Calculated properties

We ran HSE06@PBE on 2H-GaP and found that its calculated band-gap energy is 2.2 eV. Experimentally, GaP (P63mc) has a band gap of 2.19 eV (nanostructure, film, 10 K, photoluminescence excitation).
When high quartz (SiO<sub>2</sub>) is calculated with PBE0, the calculated band-gap energy is 8.1 eV. When SiO2 (α-quartz, P3121) is measured, the band gap is 8.9 eV.